Simulation summary

Task: estimate the r2SCAN result for Mg₂Si (Fm3̄m).
Answer: average volume per atom 21.1 A^3/atom
When Mg2Si (Fm-3m) is measured, the volume is 21.34 Å³/atom (diffraction).

Q: What does PBEsol give for 6H-SiC (P63mc before relaxation)?
A: The average volume per atom is 10.3 A^3/atom.
As measured, SiC (P63mc) has a volume of 10.36 Å³/atom (6-layer polytype, diffraction).

Q: What does MACE-MPA-0 (machine-learned potential) give for Nb₅N₆ (P6₃/mcm) (biaxially strained by +1.5% in the (0001) plane)?
A: The average volume per atom is 11.5 A^3/atom.
Experimentally, unstrained Nb5N6 (P63/mcm) has a volume of 11.02 Å³/atom (diffraction).

Task: estimate the PBE+D3(BJ) result for cubic diamond (C) (biaxially strained by +1% in the (001) plane).
Answer: average volume per atom 5.7 A^3/atom
When unstrained C (Fd-3m) is measured, the volume is 5.67 Å³/atom (diffraction).

Q: What does GFN1-xTB (tight binding) give for Mo₂S₃Se (P3m1) (-3% uniaxial strain parallel to [11̄00]) (remark: doubtful: it relaxed to a cell whose proportions differ from the given one's by over 8%)?
A: The average volume per atom is 18.1 A^3/atom.

Q: What does EAM (force field) give for Al₃Ni₃TaTi (R3m)?
A: The average volume per atom is 14.8 A^3/atom.

Task: estimate the LDA result for PbZrSr₂O₆ (P4/mmm).
Answer: average volume per atom 14.2 A^3/atom

Q: What does PBEsol give for NbSi2C3 (I-4m2) (-2% uniaxial strain along [001])?
A: The average volume per atom is 11.5 A^3/atom.

Q: What does SevenNet-0 (machine-learned potential) give for BeCo₂Ti (Fm3̄m)?
A: The average volume per atom is 10.9 A^3/atom.

Task: estimate the MACE-MPA-0 (machine-learned potential) result for Ca2MgH4Sb2O10 (P-1).
Answer: average volume per atom 12.3 A^3/atom

Q: What does PET-OMAD-S (machine-learned potential) give for YLaN₂ (R3̄m)?
A: The average volume per atom is 16.2 A^3/atom.

Task: estimate the r2SCAN result for rock-salt SnAs (Fm3̄m).
Answer: average volume per atom 23.8 A^3/atom